Calculated properties

## pyrite-type MgF₂, 20 GPa
PBEsol results
remark: without LO-TO splitting
top optical phonon: 580 cm-1
observed: MgF2 (rutile, P42/mnm) at ambient pressure: highest zone-centre phonon = 511.2 cm⁻¹ (single crystal, 300 K, Raman spectroscopy)